Simulation summary

Ti substituting for Zr in rock-salt ZrC in Fm-3m (1 in 16) was studied in DFT (PBEsol), where its ΔE_sub equals 0.59 eV.

Within PET-OMAD-S (machine-learned potential), monoclinic TiS₃ in P2₁/m (remark: doubtful: it includes the strain energy of another functional's geometry) is found to have an E_f of -1.08 eV per atom.

a rhombohedral TiHfCN(112̄0) slab in R3m (6.3 Å film) was studied in DFT (PBEsol), where its work function Φ equals 3.45 eV.

Within SevenNet-0 (machine-learned potential), monoclinic TaNb₄Ru₅ in C2/m is found to have a lowest optical-branch frequency at the BZ center (negative for an imaginary mode) of 31.65 cm-1.

The (001) surface of scheelite-type PbWO4 in I41/a (6.1 Å film) was studied in DFT (PBE), where its E_vac − E_CBM equals 3.75 eV.

Within EAM (force field), a bcc Au(110) slab (11.5 Å film) is found to have a surface energy of 1.21 J/m². In the lab, Au (Fm-3m) shows a mean surface energy of 1.37 J/m² (measurement temperature uncertain).

Within DFT (PBEsol), Li9P2N in R-3m is found to have an atomic volume of 16.3 Å³ per atom.

greenockite (CdS) (under +0.75% of biaxial strain in the (0001) plane) was studied in DFT-LDA, where its theoretical largest eigenvalue gap in the neighborhood of the Fermi level equals 1.066 eV and its theoretical HOMO-LUMO gap equals 1.066 eV. When unstrained CdS (wurtzite, P63mc) is measured, the band gap is 2.42 eV (at Γ).

triclinic HfSnGe₂O₈ in P1̄ was studied in WC (remark: doubtful: it includes the strain energy of another functional's geometry), where its energy relative to the composition-weighted average of HfSn₃O₈ and HfGe₃O₈ in their C2/m forms equals 6.827 meV atom⁻¹.

Within DFT (PBEsol), an atomically thin sheet of W₄Te₅Se₃ (remark: doubtful) is found to have an IP of 4.76 eV.

Within HSE06 hybrid DFT, a wurtzite CdTe(101̄0) slab (16.2 Å film) is found to have a theoretical lowest direct band-gap energy E_dir of 1.829 eV. In the lab, CdTe (P63mc) shows a band gap of 1.47 eV (film, UV-Vis absorption).

a trigonal MgZnSe₂(112̄0) slab in P3m1 (6.2 Å film) was studied in r²SCAN+D4, where its IP equals 6.21 eV.

Within DFT-LDA, a (010) film of PdNiGeSi (about 12 Å thick (on the ordered crystal's own axes)) is found to have a DOS within ~0.2 eV of E_F of 0.539 states/eV per atom.

An atomically thin sheet of monoclinic BiPTa₂O₄S₄ in Cm (2 layers) was studied in rev-vdW-DF2, where its theoretical band-gap energy equals 1.91 eV.

The Sn_{Ga} defect (site 2 of 4) in rhombohedral GaAlN₂ in R3m (8.33% Sn) was studied in rev-vdW-DF2 (remark: doubtful), where its total spin magnetic moment of the cell equals 0.253 μB and its largest on-site spin moment equals 0.028 μB.

Within MACE-MPA-0 (machine-learned potential), a rhombohedral ScAlN₂(112̄0) slab in R3̄m (7.6 Å film) is found to have a surface energy of 2.36 J/m².

Within revPBE, orthorhombic ZrNb₂ in Fmmm is found to have a DOS at the Fermi level of 1.591 states/eV per atom and an average v_F of 4.015 10⁵ m/s.

tetragonal Ag₂NiSn in P4/nmm was studied in PET-OMat-S (machine-learned potential), where its lowest optical-branch frequency at the BZ center (negative for an imaginary mode) equals 51.69 cm-1.

Within DFT (PBE), the In_{Zn} defect in monoclinic Mg₂ZnO₃ in P2/m (25% In) is found to have a theoretical largest eigenvalue gap in the neighborhood of the Fermi level of 2.237 eV and a theoretical HOMO-LUMO gap of 0.000 eV.

monoclinic SnNbVS₆ in Cm was studied in rev-vdW-DF2, where its net magnetization equals 0.09 μ_B/atom.

GdGa3O6 in R3 was studied in DFT-LDA, where its E_f equals -2.59 eV per atom.

Within DFT (PBEsol), the (100) surface of rutile SnO2 in P42/mnm (9.5 Å film) is found to have an E_vac − E_CBM of 6.44 eV. Experiment gives SnO2 (P42/mnm) an electron affinity of 4.3 eV.

a 3C-GaP(110) slab (5.8 Å film) was studied in vdW-DF-C09, where its IP equals 5.29 eV. Experimentally, the (110) surface of GaP (F-43m) has an ionisation energy of 5.98 eV (single crystal, (110) face, 1x1 surface).

A neutral N vacancy (site 4 of 4) in TaMo7N8 in P3m1 (32-atom cell, from the pure elements) was studied in DFT (PBE), where its E_f equals 1.62 eV.